Calculated properties

| compound | symmetry | system | theory | remark | result | expt. |
|---|---|---|---|---|---|---|
| wurtzite ZnTe | P63mc | (11-20) surface, 12.8 Å film | HSE06@PBE | - | computed band gap Eg 2.71 eV | ZnTe (P63mc): optical gap 3.13 eV (nanostructure, 1.5 nm, (11-20) face, UV-Vis absorption) |
| WNbSSe3 | P3m1, no. 156 | neutral tungsten-on-selenium antisite defect (site 2 of 3), 24-atom supercell, elemental reference states | PET-MAD-S 1.6 (machine-learned potential) | doubtful: it includes the strain energy of another functional's geometry | defect formation energy 4.96 eV | - |